Calculated properties

Compound	Symmetry	System	Functional	Remark	Result	experimental value
tetragonal perovskite SrRuO₃	I4/mcm	under biaxial strain of +2% in the (001) plane	RPBE	-	DOS within ~0.2 eV of EF 0.490 states/eV per atom; spin polarization near the Fermi level -33.85 %; largest atomic spin magnetic moment 1.267 μ_B	unstrained SrRuO3 (perovskite, Pnma): ordered moment 1.4 μB (for Ru, neutron diffraction)
TiPt₃Si₃Ge	Pm	ε_[010] = -1%, uniaxial	GGA-PBE	-	DOS within ~0.2 eV of EF 0.566 states/eV per atom; energy relative to the unstrained structure 0.595 meV/atom; uniaxial tensile stress (negative in compression) -1.078 GPa	-
Sc3InGa2N6	P3m1	-	PET-OMat-S+D3(BJ) (machine-learned potential)	-	lowest Γ-point phonon frequency excluding acoustic modes (imaginary reported as negative) 70.36 cm-1	-
Ni2Ag2CdGe	P-6m2	-	GGA-PBE	-	volume 15.5 Å^3/atom	-
Ti3WSi8	Amm2	-	GGA-PBE	-	DOS within ~0.4 eV of EF 0.484 states/eV per atom	-
NiFe	Pm-3m	at 5 GPa	LAK	-	DOS within ~0.2 eV of EF 1.402 states/eV per atom; spin polarization near the Fermi level -79.69 %; largest atomic spin magnetic moment 3.209 μ_B	Fe0.5Ni0.5 (alloy, Fm-3m) at ambient pressure: ordered moment 2.54 μB (single crystal, for Fe, 300 K, disordered, neutron scattering)
CoCu	P-6m2	-	GGA-PBE	-	DOS within ~0.4 eV of EF 0.700 states/eV per atom; spin polarization near the Fermi level -50.40 %; largest atomic spin magnetic moment 1.627 μ_B; total-energy difference E − E(ordered P63/mmc) -81.12 meV/atom	-
Sr₂N	R-3m	ε_[0001] = +0.8%, uniaxial	PET-OMAD-S (machine-learned potential)	-	volume 30.7 Å^3/atom	-
NiSe	R-3m	-	GGA-PBE	-	theoretical VBM–CBM gap 0.00 eV	-
HfNi4Sn	F-43m	-	PET-OMat-S (machine-learned potential)	-	lowest Γ-point phonon frequency excluding acoustic modes (imaginary reported as negative) -27.97 cm-1	-
RhPt₂Pd₂Au₃	P2/m	under biaxial strain of -1% in the (001) plane	GGA-PBE	-	volume 16.0 Å^3/atom	-
PdIrAl₄	P4/mmm	-	PET-OMat-S (machine-learned potential)	-	G_Hill 56.43 GPa; polycrystalline Young's modulus (Hill) 146.3 GPa; C11 229.3 GPa; C12 31.28 GPa; C13 74.02 GPa; C33 274.2 GPa	-
ScNbSn4	I422	-0.75% biaxial strain in the (110) plane	GGA-PBEsol	-	DOS within ~0.2 eV of EF 0.741 states/eV per atom; energy relative to the unstrained structure 1.284 meV/atom; average of the two in-plane principal stresses (tension taken as positive) -1.164 GPa	-
K₂BaSi₄	Ima2	+2.4% uniaxial deformation along [010], cell otherwise fixed	GGA-PBE	-	avg. NN distance rNN 2.819 Å; d_min(Si–first shell) 2.409 Å; longest Si–neighbour distance in the first coordination sphere 2.471 Å	-
GaAl₂N₃	Pm	ε_[010] = +1%, uniaxial	HSE06@PBE	-	theoretical Eg^dir 4.292 eV	GaAl2N3 (alloy, P63mc): band gap 4.87 eV (film, optical transmittance and reflectance)
InGa₂Al₂Sb₅	R3m	under biaxial strain of +1% in the (0001) plane	PET-MAD-S 1.6 (machine-learned potential)	-	energy relative to the unstrained structure 1.876 meV/atom; average of the two in-plane principal stresses (tension taken as positive) 0.993 GPa	-
hexagonal La₂O₃	-	under biaxial strain of +0.75% in the (10-10) plane	GGA-PBEsol	without LO-TO splitting	maximum zone-center phonon frequency (no LO-TO splitting) 437 cm-1	unstrained La2O3 (P-3m1): highest zone-centre phonon 408 cm⁻¹ (single crystal, Raman spectroscopy)
Mg₆Zn₂Te₇Se	Imm2	-	GGA-PBEsol	-	longest Mg–neighbour distance in the first coordination sphere 3.124 Å	-
Ge₃TiO₈	P2/m	-	r²SCAN+rVV10	-	theoretical VBM–CBM gap 1.82 eV	-
Ba2ZnBiSb	Ima2	-	PET-OMat-S (machine-learned potential)	-	volume 37.9 Å^3/atom	-
NaMnAs	P4/nmm	[110], [001] shear strain component = +4.5%	GGA-PBEsol	-	largest atomic spin magnetic moment 3.512 μ_B	unstrained NaMnAs (P4/nmm): ordered moment 4.01 μB (powder, for Mn, 14 K, neutron diffraction)
α-MoSi₂	-	-	MACE-MPA-0 (machine-learned potential)	-	ΔEf -0.51 eV atom⁻¹	formation enthalpy -131.5 kJ/mol (tetragonal)
In₃Cu₅O₄	C2/m	-	MACE-MPA-0 (machine-learned potential)	-	lowest Γ-point phonon frequency excluding acoustic modes (imaginary reported as negative) -54.96 cm-1	-
ZrWSe₄	P2/m	-	WC	-	DOS within ~0.2 eV of EF 0.541 states/eV per atom	-